Simulation summary

With DFT-PBE, we obtain for Ba2TeS5 [Cmm2] a volume of 27 Å3/atom.

With MACE-MPA-0 (machine-learned potential), we obtain for Cs2Mg2Cl3I3 [Pm] a volume of 38 Å3/atom.

With DFT-PBE, we obtain for orthorhombic GeSi₅ [Imm2] a volume of 21 Å3/atom.

Calculations on rock-salt tin selenide [Fm3̄m] with DFT-PBEsol yield a volume of 26 Å3/atom. Experimentally, it has a volume of 27.27 Å³/atom (diffraction).

With DFT-PBE, we obtain for epsilon-Ag3Sn [Pmmn] a volume of 19 Å3/atom. In the lab, Ag3Sn (Pmmn) shows a volume of 18.49 Å³/atom (diffraction).

Calculations on ScTaRu2 [Fm-3m] with DFT-PBEsol yield a volume of 16 Å3/atom.

With PET-OMat-S (machine-learned potential), we obtain for tetragonal BaIn₂SiGe [I4mm] a volume of 27 Å3/atom.

With DFT-PBEsol, we obtain for orthorhombic GeSiO₄ [Cmmm] a volume of 9 Å3/atom.

Calculations on trigonal HfPI [P3m1] with MACE-MPA-0+D3(BJ) (machine-learned potential) yield a volume of 28 Å3/atom.

Calculations on monoclinic Ga₂HfMoO₈ [Cm] with DFT-PBEsol yield a volume of 13 Å3/atom.

With PET-OMat-S (machine-learned potential), we obtain for orthorhombic YAl₂InN₄ [Cmmm] a volume of 12 Å3/atom.

With DFT-PBEsol, we obtain for Pb3ZrHfTiO9 [Pm] a volume of 14 Å3/atom.

With GFN1-xTB (tight binding), we obtain for trigonal Al₆As₅P [P31m] a volume of 22 Å3/atom.

Calculations on Pb5S4Te [C2/m] with DFT-PBE yield a volume of 29 Å3/atom.

With DFT-PBEsol, we obtain for Hf3Zr2TiC3N3 [P31m] a volume of 12 Å3/atom.

With MACE-MPA-0 (machine-learned potential), we obtain for InBP2 [P3m1] a volume of 18 Å3/atom.